compound, symmetry, functional, average volume per atom [Å³ per atom], experiment
β-gallium oxide, -, SevenNet-0 (machine-learned potential), 11.0, "volume = 10.44 Å³/atom (273 K, diffraction)"
Hg7K2, P-3m1, optB86b-vdW, 29.3, -